Compound  Symmetry  Case  Functional  Volume per atom [Å^3/atom]  experiment
Ni3Sn2Bi2  Cm, no. 8  under 6 GPa  MACE-MPA-0 (machine-learned potential)  18.7  -
cubic perovskite BaTiO3  -  (111) plane strained biaxially by -2%  DFT (PBE)  12.7  unstrained BaTiO3 (Pm-3m): volume = 12.87 Å³/atom (diffraction)
In2ClI  P4/mmm, no. 123  -  DFT (PBE)  39.5  -
ZrGe2SiO8  Pmmm  -  rigid-ion Morse (force field)  10.0  -
MgZn3O4  Pm, no. 6  -  rigid-ion Morse (force field)  11.7  -
Ba2SrTi3O9  Pmm2, no. 25  +1% [010] uniaxial strain  r2SCAN meta-GGA  12.7  -
cubic SrHfO3  -  -  DFT (PBEsol)  13.8  -
Zr3Ti5Si8  Pmm2  at 2 GPa  vdW-DF  16.6  -
In3AlN4  Cm, no. 8  -  revPBE  14.8  -
PbSb  Fm-3m, no. 225  -  MS2  30.2  -
VHfCN  R3m, no. 160  -  SevenNet-l3i5 (machine-learned potential)  10.5  -
SrCO3  Pnma, no. 62  -  SevenNet-l3i5 (machine-learned potential)  14.9  volume = 12.76 Å³/atom (diffraction)
Cd2SSe  Cm, no. 8  Cm-type order, 50% pairs of dissimilar atoms  WC  26.6  -
TaNbW2C2N2  Pmm2, no. 25  (001) plane strained biaxially by +1.5%  r2SCAN meta-GGA  10.9  -
ZrTiN2  P4/mmm  +1.5% uniaxial strain along [001]  PET-MAD-S 1.6 (machine-learned potential)  11.1  -
Mo3CrN4  P-6m2, no. 187  (0001) plane strained biaxially by -0.8%  SevenNet-0 (machine-learned potential)  9.9  -